Task: estimate the LDA result for Cs$_{2}$TeCl$_{4}$Br$_{2}$ (I4/mmm).
Answer: theoretical VBM–CBM gap 2.18 eV

Q: What does rVV10+SOC give for ZnCdSe2 (P-4m2)?
A: The theoretical VBM–CBM gap is 0.29 eV.
Measurements on ZnCdSe2 (alloy, F-43m) find a band gap of 2.1 eV (experimental value quoted from Adachi's 2009 compilation).

Q: What does HSE06 give for CsNa2Au3Bi2 (R-3m)?
A: The theoretical VBM–CBM gap is 0.44 eV.

Q: What does PBEsol give for Ba$_{2}$MgSb$_{2}$ (P$\bar{3}$m1)?
A: The theoretical VBM–CBM gap is 0.00 eV.

Task: estimate the evGW0@r2SCAN result for Tl$_{2}$CdZnF$_{6}$ (Fm$\bar{3}$m) (keeping the Cs$_{2}$CdZnF$_{6}$ lattice).
Answer: theoretical VBM–CBM gap 6.95 eV

Task: estimate the HSE06 result for WCo$_{2}$ (Fd$\bar{3}$m).
Answer: theoretical VBM–CBM gap 0.00 eV

Task: estimate the r2SCANh result for GdYO2F2 (C2/m) (remark: doubtful: the step to a band edge, which was taken from another method's bands, may not hold here).
Answer: theoretical VBM–CBM gap 6.19 eV

Q: What does HSE12 give for HfTiAu$_{2}$ (P4mm) ((001) biaxial strain, ε = -2.25%)?
A: The theoretical VBM–CBM gap is 0.00 eV.

Task: estimate the r2SCAN+D3(BJ)+SOC result for Bi4SOSe2Cl4 (Cm) (+3% uniaxial strain along [001]).
Answer: theoretical VBM–CBM gap 1.12 eV

Q: What does HSEsol give for Y2NiZnSi2 (Pmm2) (at 10 GPa)?
A: The theoretical VBM–CBM gap is 0.00 eV.

Task: estimate the r2SCAN0 result for Sc$_{5}$YN$_{6}$ (P2/m).
Answer: theoretical VBM–CBM gap 1.87 eV

Q: What does HSE06 give for FrGaO$_{2}$ (I$\bar{4}$2d)?
A: The theoretical VBM–CBM gap is 4.50 eV.

Q: What does r2SCAN0 give for AlGaV$_{2}$O$_{8}$ (C2/m)?
A: The theoretical VBM–CBM gap is 5.80 eV.

Q: What does HSE06 give for MgBeZnSe$_{3}$ (P3m1) (shear strain of +2.4% between the [1$\bar{1}$00] and [0001] directions)?
A: The theoretical VBM–CBM gap is 3.20 eV.

Task: estimate the HSE06 result for PbMg$_{2}$ZnSeTe$_{3}$ (Amm2) (keeping the HgMg$_{2}$ZnSeTe$_{3}$ lattice).
Answer: theoretical VBM–CBM gap 0.00 eV

Q: What does r2SCAN+rVV10 give for MgHgS2 (Cm)?
A: The theoretical VBM–CBM gap is 1.95 eV.

Task: estimate the r2SCAN result for Hf$_{2}$TaNbGe$_{2}$ (P$\bar{4}$m2).
Answer: theoretical VBM–CBM gap 0.00 eV

Task: estimate the HSE06 result for ScRhTe (F$\bar{4}$3m).
Answer: theoretical VBM–CBM gap 0.98 eV

Task: estimate the SG4 result for TaAu (Cmme).
Answer: theoretical VBM–CBM gap 0.00 eV

Task: estimate the r2SCAN result for Ta$_{3}$InB (Pm$\bar{3}$m).
Answer: theoretical VBM–CBM gap 0.00 eV

Task: estimate the mBJ result for GaAl$_{2}$As$_{2}$Sb (I$\bar{4}$m2).
Answer: theoretical VBM–CBM gap 1.63 eV

Q: What does r2SCAN give for SrZn$_{2}$GeSi (I4mm)?
A: The theoretical VBM–CBM gap is 0.00 eV.

Task: estimate the HISS result for Sn$_{4}$SiGe$_{3}$ (R3m).
Answer: theoretical VBM–CBM gap 0.00 eV

Task: estimate the HSE06 result for Cd$_{4}$STe$_{3}$ (C2/m).
Answer: theoretical VBM–CBM gap 0.00 eV